First-principles data

DFT-PBEsol gives SrCO3 (R3m) (-1.5% uniaxial strain along [0001]) (remark: without LO-TO splitting) an ω_max(Γ) of 1428 cm^-1. In the lab, unstrained SrCO3 (Pnma) shows a highest zone-centre phonon of 1546 cm⁻¹ (298 K, Raman spectroscopy).
DFT-PBEsol predicts that Sr3MoO6 (C2/m) (remark: without LO-TO splitting) has an ω_max(Γ) of 764 cm^-1.
r2SCAN+rVV10 gives Pt3MoSe2Te6 (P3m1) (remark: without LO-TO splitting) an ω_max(Γ) of 272 cm^-1.
SevenNet-l3i5 (machine-learned potential) predicts that Cr6PdPtN2 (Fm-3m) (remark: without LO-TO splitting) has an ω_max(Γ) of 543 cm^-1.